PbCl4 (C2/c), under an applied pressure of 4.5 GPa; LDA+SOC; volume 22 Å³/atom; vs experiment: PbCl4 (C2/c) at ambient pressure: volume 30.40 Å³/atom (150 K, diffraction)
MoRu2 (I4/mmm); r2SCAN; resistivity times mean free path, ρλ (in the basal plane) 4.190 10⁻¹⁶ Ω m²; resistivity times mean free path, ρλ (along c) 5.262 10⁻¹⁶ Ω m²
chalcopyrite MgSiAs2, -1% isotropic strain within the (110) plane; r2SCAN; lattice constant a 5.907 Å; lattice constant c 10.59 Å; density 3.635 g/cm³; mean distance to the nearest neighbour 2.411 Å; shortest distance from As to its first shell of neighbours 2.349 Å; longest distance from As to its first shell of neighbours 2.612 Å; vs experiment: unstrained MgSiAs2 (I-42d): a = 5.908, c = 10.6 Å
Mg3CdO4 (Imm2); r2SCAN; volume 12 Å³/atom
NiPtSb2 (P-3m1); HSEsol; calculated band gap 0.0 eV
CsNaPH (P3m1), at 1 GPa; DD-r²SCANH; calculated smallest direct gap 2.993 eV
SrO (P63/mmc), initialized in the wurtzite phase; r²SCAN+D3(BJ); calculated smallest direct gap 3.069 eV; vs experiment: SrO (NaCl structure, Fm-3m): smallest direct gap 5.79 eV (2 K, at X)
PdNiSn4 (P4/mmm), with the lattice vectors of PdAuSn4; mBEEF; density of states within about 0.2 eV of the Fermi level 0.466 states/eV per atom
antiperovskite Mn4N; r2SCAN; calculated band gap 0.0 eV
Ga2TeSe (R3m); PBEsol+D3; volume 27 Å³/atom
V3W (Cmcm); r2SCAN; density of states within about 0.2 eV of the Fermi level 1.272 states/eV per atom
TaNbS2 (P-31m); PET-OMat-S (machine-learned potential); bulk modulus 183 GPa
Cd4HgSeTe4 (R3m); r2SCAN; hole mass (harmonic mean over directions) 0.132 m_e
Be3CdS2Se2 (R3m); PBEsol; bulk modulus 74 GPa
In3GaAl2Sb6 (Pmm2); PET-OMAD-S (machine-learned potential) (remark: without LO-TO splitting); highest zone-center phonon frequency 299 cm-1
HfPt3S8 (P-3m1), +3% isotropic strain within the (0001) plane; MACE-MPA-0+D3(BJ) (machine-learned potential) (remark: without LO-TO splitting); highest zone-center phonon frequency 321 cm-1